Crystal & Space group & experimental value & Functional & Result \\
\hline
Ir2WO6 & P42/mnm & - & r2SCAN+U & bulk elastic modulus 280 GPa \\
YBi2O4I & P4/mmm & volume 18.14 Å³/atom (diffraction) & HSE06 & volume per atom 18.4 Å³ per atom \\
Sc3O4 & Cmmm & - & r2SCAN & bulk elastic modulus 147 GPa \\
IrSi2 & Fm-3m & - & r2SCAN+rVV10 & net magnetization 0.00 μ_B/atom \\